{"compound": "trigonal Te", "system": "ε_biax = +1.5% in the (11-20) plane", "experiment": "unstrained Te (crystalline tellurium, P3121): highest zone-centre phonon 142 cm⁻¹ (Raman scattering)", "method": "PBE+D3(BJ)", "remark": "without LO-TO splitting", "ω_max(Γ) [1/cm]": 125}